Simulation summary

Crystal, Space group, System, Theory, Remark, Result, lab value
SnGeTe2, "C2, monoclinic", "tin-site thallium (Tl(Sn)) (site 2 of 3), 1 out of 9", revTPSS, doubtful: it includes the strain energy of another functional's geometry, substitution energy -0.01 eV, -
BaSi7P10, "P1, triclinic", "phosphorus-site tellurium (Te(P)) (site 3 of 10), 1 out of 20", SevenNet-l3i5+D3(BJ) (machine-learned potential), -, substitution energy 0.57 eV, -
HfTaSe2Te2, P2/m, "sheet, 2 layers", r2SCAN+D3(BJ), -, work function 4.66 eV, -
PtAuAg2, "P-6m2, hexagonal", "(11-20)-oriented surface, t_film = 4.2 Å", PBEsol, -, surface energy 1.50 J/m², -
YAgSeTe, "Cmm2, orthorhombic", -, r²SCAN, -, computed widest gap near the Fermi level 0.990 eV; computed gap between filled and empty levels 0.990 eV, -
Hf3PtSe8, "P-3m1, trigonal", "neutral interstitial hafnium (Hf(i)), supercell size: 36 atoms, reference: pure elements", BEEF-vdW, doubtful: it includes the strain energy of another functional's geometry, formation energy -0.19 eV, -
Al2TeSe4, "I4/m, tetragonal", "(101)-oriented surface, t_film = 9.7 Å", HSE06, -, electron affinity 3.91 eV, -
V2WTa2C5, "R3m, rhombohedral", "neutral vacancy on the carbon sublattice (v(C)) (site 3 of 5), 40-atom supercell", PBEsol, "doubtful: the cells may differ in a second way, such as a distortion that only some of them made, so their differences needn't come from the stated change", density of states within about 0.4 eV of the Fermi level 0.462 states/eV per atom, -
MnNi2, "I41/amd, tetragonal", "(001)-oriented surface, t_film = 10.8 Å", PBEsol+DMFT, -, computed band gap 0.00 eV, -
Sc3CoAu2, "P4/mmm, tetragonal", "neutral antisite gold on the scandium sublattice (Au(Sc)) (14-fold site), 24-atom supercell", r²SCAN, -, density of states within about 0.4 eV of the Fermi level 0.541 states/eV per atom; spin polarisation near the Fermi level 13.38 %; net spin moment of the cell 2.083 μB; largest spin moment on one atom 1.455 μB, -
PtGaSi, "F-43m, cubic", "neutral vacancy on the silicon sublattice (V(Si)), supercell size: 48 atoms, reference: pure elements", r2SCAN+SOC, doubtful: it includes the strain energy of another functional's geometry, formation energy 1.12 eV, -
Mn2Fe2Co, "R-3m, rhombohedral", -, r²SCAN, -, formation energy 0.58 eV per atom, -
Ag5InF8, C2/m, "neutral Ag interstitial, 28-atom cell, from the pure elements", AM05, "doubtful: the cells may differ in a second way, such as a distortion that only some of them made, so their differences needn't come from the stated change", formation energy 0.45 eV, -
Mg2MnPd3, "P-3m1, trigonal", "neutral hydrogen in an interstitial position (H(i)), 36-atom supercell", PBEsol, not the ground state, largest shift of a host atom 0.147 Å, -
Co2PdNi4, "R3m, rhombohedral", "(11-20)-oriented surface, t_film = 5.0 Å", PBEsol, -, mean distance to the nearest neighbour 2.370 Å; distance between the film's outermost nuclei 4.239 Å; shortest distance between two atoms 2.315 Å, -
PdGeSe4, -, "neutral vacancy on the palladium sublattice (V(Pd)) in a sheet, supercell size: 36 atoms, reference: pure elements", HSE06, doubtful: it includes the strain energy of another functional's geometry, formation energy 5.44 eV, -
Pd3AuSn6, "R-3m, rhombohedral", "(11-20)-oriented surface, t_film = 8.8 Å", r²SCAN, -, mean distance to the nearest neighbour 2.710 Å; distance between the film's outermost nuclei 6.985 Å; shortest distance between two atoms 2.615 Å, -
SrFeRhAs2, "I-4m2, tetragonal", "neutral antisite arsenic on the iron sublattice (As(Fe)), 25-atom supercell", r²SCAN, -, mean outward shift of the defect site's first shell of neighbours 0.367 Å; largest shift of a host atom 0.372 Å, -
calcium titanate-type magnesium aluminum oxide, -, "oxygen-site carbon (C(O)) (next to 3 Al), x_C = 2.5%", HSE06, -, computed widest gap near the Fermi level 2.527 eV; computed gap between filled and empty levels 2.527 eV; net spin moment of the cell 2 μB; largest spin moment on one atom 1.066 μB, -
1T-CrTe2, P-3m1, "sheet, 1 layer", HSE06, -, largest spin moment on one atom 3.200 μB, -
Mg3Au2Zn4, "C2/m, monoclinic", "(010)-oriented surface, t_film = 4.3 Å", N12, -, work function 3.66 eV, -
Sn3Ge2, "C2, monoclinic", "tin-site antimony (Sb(Sn)) (site 1 of 6), 1 out of 18", r²SCAN, -, lattice constant a 6.242 Å; lattice constant b 31.15 Å; lattice constant c 4.429 Å; mean distance from the doped site to its 4 nearest neighbours 2.785 Å; change in volume per atom 0.735 %, -
Zr3Pt3Zn2Ga, "Amm2, orthorhombic", -, PET-MAD-S 1.6 (machine-learned potential), -, bulk modulus 154 GPa, -
B5P2AsSb2, "C2, monoclinic", -, SG4, -, volume 14.1 Å³ per atom, -
PtTeSe3S, "P1, triclinic", -, HSE06, -, computed band gap 0.51 eV, -
SrCaScAg4Ge3, "I212121, orthorhombic", -, r²SCAN, -, mean distance from Sr to its 12 nearest neighbours 3.349 Å, -
Nb3Se4, "P63/m, hexagonal", "(0001)-oriented surface, t_film = 3.4 Å", PBEsol, -, computed band gap 0.00 eV, "bulk Nb3Se4 (P63/m): band gap = 0 eV (a metal, no gap)"
InGa2Al5As8, "Cm, monoclinic", "neutral antisite indium on the gallium sublattice (In(Ga)) (site 2 of 2), 32-atom supercell", M05-2X, -, computed widest gap near the Fermi level 3.844 eV; computed gap between filled and empty levels 3.844 eV, -
PtNi2, -, "(001) slab, ca. 11 Å thick, outermost nickel exchanged for copper", HSE12s, "doubtful: the cells may be in different spin or electronic states, so their differences needn't come from the stated change", work function 5.10 eV, -
Mg6IrZn, "I4/mmm, tetragonal", -, optB88-vdW, -, density of states within about 0.4 eV of the Fermi level 0.322 states/eV per atom, -
Ni2Al5, -, "(001) slab, ca. 10 Å thick, outermost aluminum exchanged for indium", HSE06, -, computed band gap 0.00 eV, -
Ta2VMn2Co, Cmcm, -, r²SCAN, -, volume 13.3 Å³ per atom, -